{"compound": "AgNbO3", "space_group": "No. 15", "method": "r2SCAN", "mean atomic volume [A^3/atom]": 15.8, "lab value": "AgNbO3 (Pbcm): volume 12.15 Å³/atom (292 K, diffraction)"}
{"compound": "SrPrMn2As2N", "space_group": "No. 107", "method": "r2SCAN", "remark": "4f levels left out", "theoretical bandgap energy [eV]": 0.00}
{"compound": "β-PtO2", "space_group": "No. 58", "system": "without spin polarization", "method": "r2SCAN", "density ρ [g cm⁻³]": 11.73, "atomization energy per atom [eV per atom]": 4.41, "lab value": "PtO2 (P-3m1): density 10.2 g/cm³"}
{"compound": "Hf9Zr5Ge2O32", "space_group": "No. 111", "method": "r2SCAN", "density ρ [g cm⁻³]": 8.58, "energy above the convex hull of competing phases [meV per atom]": 27, "atomization energy per atom [eV per atom]": 7.35}
{"compound": "Na2HfF6", "space_group": "No. 162", "method": "r2SCAN", "formation energy [eV per atom]": -3.65}
{"compound": "Mg2ZrCr", "space_group": "No. 12", "method": "r2SCAN", "density ρ [g cm⁻³]": 3.90, "energy above the convex hull of competing phases [meV per atom]": 203, "atomization energy per atom [eV per atom]": 2.96, "N(E_F) [per eV per atom]": 0.38}
{"compound": "Ca3LaGaSb4", "space_group": "No. 29", "method": "r2SCAN", "net magnetic moment μ [Bohr magnetons per atom]": 0.00}
{"compound": "Mn4B6PoO12", "space_group": "No. 217", "method": "r2SCAN+U", "net magnetic moment μ [Bohr magnetons per atom]": 0.00}
{"compound": "Co5Ni2", "space_group": "No. 12", "method": "r2SCAN", "bulk elastic modulus [GPa]": 221}
{"compound": "NpBN", "space_group": "No. 63", "system": "without spin polarization", "method": "r2SCAN", "density ρ [g cm⁻³]": 13.05, "atomization energy per atom [eV per atom]": 5.95, "N(E_F) [per eV per atom]": 1.856}
{"compound": "CdBeSe2", "space_group": "No. 122", "method": "r2SCAN+rVV10", "bulk elastic modulus [GPa]": 66}
{"compound": "Si2Se3", "space_group": "No. 5", "method": "r2SCAN+rVV10", "density ρ [g cm⁻³]": 3.70, "energy above the convex hull of competing phases [meV per atom]": 37, "atomization energy per atom [eV per atom]": 3.96}
{"compound": "Ga2SiN3", "space_group": "Pnnm", "method": "r2SCAN", "density ρ [g cm⁻³]": 5.03, "energy above the convex hull of competing phases [meV per atom]": 70, "atomization energy per atom [eV per atom]": 4.91}
{"compound": "Ba3Sc4O9", "space_group": "R-3", "system": "(01-12) surface, another cut", "method": "r2SCAN", "surface formation energy [J/m2]": 0.95}
{"compound": "Al2TeS5", "space_group": "No. 1", "method": "r2SCAN+rVV10", "formation energy [eV per atom]": -0.67}
{"compound": "Mo3Bi", "space_group": "No. 223", "method": "r2SCAN+rVV10", "density ρ [g cm⁻³]": 12.03, "energy above the convex hull of competing phases [meV per atom]": 491, "atomization energy per atom [eV per atom]": 4.65, "N(E_F) [per eV per atom]": 0.65}